Computed values

compound & space group & case & expt. & theory & remark & calculated E_g (direct) [eV] \\
\hline
Sc3GaN4 & Pmmm & +2.4% equibiaxial strain in (010) & - & revTPSS & - & 0.477 \\
Sr5SSe4 & I4/mmm & pressurized to 3 GPa & - & DD-r2SCANH & - & 3.778 \\
hexagonal tungsten disilicide & P6222 & uniaxial [1-100] strain of +1%, laterally clamped & - & HSE06 & - & 1.147 \\
weberite-type La3TaO7 & Cmcm & -0.5% uniaxial strain along [100] & unstrained La3TaO7 (orthorhombic weberite, Cmcm): band gap 4.6 eV & HSE06 & - & 5.128 \\
Mg4TaNbN6 & Cm & +0.8% equibiaxial strain in (100) & - & optB88-vdW & - & 2.962 \\
digallium pentatelluride & I4/m & -2.4% [001] uniaxial strain & Ga2Te5 (I4/m): smallest direct gap 1.36 eV (film, optical absorption corrected for scattering) & DD-r2SCANH+SOC & - & 1.664 \\
B5N3PAs & Imm2 & +4.5% biaxial strain in the (100) plane & - & LDA & doubtful: the gap is so narrow that the bands may be crossed or inverted & 0.176 \\
MgGeP2O8 & C2/m & - & - & revTPSS & - & 4.029 \\
Ag2CdSiSeTe3 & Cm & -2.4% equibiaxial strain in (100) & - & PBEsol & - & 0.340 \\
CoAsO4 & C2/m & pressurized to 2 GPa & - & rMS-RPBEl & - & 2.056 \\
calcium tungsten oxide & P2/c & - & - & PBEsol & - & 3.630 \\
cesium hexafluorozirconate & P-3m1 & - & - & HSE06 & - & 9.283 \\
LaFBr2 & P63/mmc & -1.5% [11-20] uniaxial strain & - & PBEsol+D3(BJ) & doubtful: it relaxed to a cell whose proportions differ from the given one's by over 8% & 3.385 \\
SrPdF6 & Fm-3m & - & - & HSE12s & - & 5.333 \\
Mg5ZnO6 & P-4m2 & pressurized to 6 GPa & - & PBEsol & - & 2.456 \\
Sb4S4I3Cl & Cm & constrained to the Sb4Se4I3Cl lattice & - & rVV10 & - & 0.892 \\